Computed values

Crystal & Symmetry & Case & Functional & Remark & Result & experimental value \\
\hline
ordered SrHf0.5Ti0.5O3 & I4/m, #87 & - & revPBE & doubtful & mean electron effective mass 0.81 m_e & - \\
ordered Ta0.2Nb0.8N & Amm2, #38 & +1.6% equibiaxial strain in (001), other strain components zero & DFT-PBEsol & - & density of states within about 0.2 eV of the Fermi level 0.098 states/eV per atom; energy relative to the unstrained cell 13.57 meV/atom; mean in-plane stress, positive in tension 12.78 GPa & - \\
Li2AsPS6 & Cm, #8 & - & HSE06@PBE & - & computed band gap 2.52 eV & - \\
W8CoPdSi2 & P422, #89 & - & DFT-PBEsol & - & density 16.15 g/cm³; mean distance to the nearest neighbour 2.499 Å; lattice constant a 5.971 Å; lattice constant c 4.881 Å; mean distance from the Pd site to its 10 nearest neighbours 2.564 Å & - \\
ordered SnS1.25Se0.75 & P3m1, #156 & (0001) biaxial strain, ε = -0.5% & PBE+D3(BJ) & - & volume 23.6 Å³/atom & - \\
PtCuAl2 & P4/mmm, #123 & - & DFT-PBE & without LO-TO splitting & highest zone-center phonon frequency 354 cm-1 & - \\
Ti3Co3GeSi2 & P-62m, #189 & - & PET-OMat-S (machine-learned potential) & - & formation energy -0.71 eV/atom & - \\
ordered Rb3Ga0.5Al0.5O3 & Cm, #8 & -3.6% equibiaxial strain in (001), other strain components zero & DFT-PBE & doubtful & hole mass (harmonic mean over directions) 6.914 m_e & - \\
RbKCd2F6 & Fm-3m & on the lattice of RbKZn2F6 & HSE06@PBE & - & computed smallest direct gap 5.095 eV & - \\
ordered Mo0.875W0.125 & Im-3m, #229 & uniaxial strain ε = -1% along [001] & MACE-MPA-0 (machine-learned potential) & - & volume 15.6 Å³/atom & - \\
PbBi6Se10 & R-3m, #166 & - & PET-OMat-S+D3(BJ) (machine-learned potential) & - & lowest optical phonon at the zone centre (negative if imaginary) 14.62 cm⁻¹ & - \\
ordered Ga0.5Al0.5Sb & R3m, #160 & (0001) biaxial strain, ε = -1% & DFT (LDA) & - & energy relative to the unstrained cell 2.622 meV/atom; mean in-plane stress, positive in tension -1.335 GPa & - \\
GaAl2B3N6 & P3m1, #156 & +4.5% shear, axes [11-20] and [1-100] & mBJ & - & computed band gap 4.42 eV & - \\
H2SeO3 & P1, #1 & - & GW (G0W0 from PBEsol) & - & computed smallest direct gap 7.024 eV & - \\
ThCr2Si2-type BaRu2As2 & I4/mmm, #139 & (001) biaxial strain, ε = -1.5% & PET-MAD-S 1.6 (machine-learned potential) & - & volume 21.2 Å³/atom & - \\
Th2Sn & I4/mcm, #140 & - & DFT-PBEsol & - & formation energy -0.46 eV/atom & - \\
Li5TaO5 & C2/m, #12 & - & DFT-PBE & doubtful & mean electron effective mass 0.95 m_e & - \\
Cd2SeSO8 & Amm2, #38 & (001) biaxial strain, ε = -1.6% & GLLB-SC & - & hole mass (harmonic mean over directions) 1.763 m_e & - \\
AgCrS2 & C2/m & -2.4% biaxial strain in the (001) plane & DFT-PBEsol & - & net magnetic moment 0.00 μB/atom & - \\
InB5N6 & Amm2, #38 & - & HSE06@PBE & - & computed band gap 1.72 eV & - \\
ordered Hf0.5Zr0.5O2 & Cmmm, #65 & - & DFT-PBE & doubtful: it includes the strain energy of another functional's geometry & energy relative to the P21/c structure 0.55 meV/atom & - \\
Cu6Al5 & C2/c, #15 & (001) biaxial strain, ε = +2% & DFT-PBEsol & - & longest distance from Cu to its first shell of neighbours 2.681 Å; strain normal to the (001) plane -2.436 % & - \\
Ca2LaCP & P4mm & - & TPSS & - & density of states within about 0.2 eV of the Fermi level 0.074 states/eV per atom & - \\
Co2NiPt & I4/mmm, #139 & - & DFT-PBEsol & - & formation energy -0.05 eV/atom & - \\
ZrSi5C6 & P3m1 & - & PET-OMat-S (machine-learned potential) & - & volume 11.5 Å³/atom & - \\
Tm2Cr4Ru13 & R3m & - & DFT-PBE & - & formation energy -0.01 eV/atom & - \\
Ca2ZnN2 & I4/mmm & - & DFT-HSE06 & - & computed smallest direct gap 1.989 eV & smallest direct gap = 1.9 eV (crystalline Ca2ZnN2, powder) \\
ordered Ba0.5Sr0.5ZrO3 & Fm-3m, #225 & - & DFT-PBEsol & - & lattice constant a 8.317 Å; density 5.812 g/cm³; mean distance to the nearest neighbour 2.251 Å & - \\
BaVSe3 & P63/mmc, #194 & spin-paired calculation & DFT-PBEsol & - & volume 23.5 Å³/atom & BaVSe3 (P63/mmc): volume = 24.87 Å³/atom (diffraction) \\
Pb4SnS4Se & R3m, #160 & (11-20) biaxial strain, ε = -0.8% & DFT-PBE & - & computed band gap 0.16 eV & - \\
CdIn2Se4 & Aem2, #39 & - & MACE-MPA-0 (machine-learned potential) & - & volume 30.6 Å³/atom & - \\
MgInSe2I & P2/m, #10 & - & DFT-PBEsol & - & formation energy -0.65 eV/atom & - \\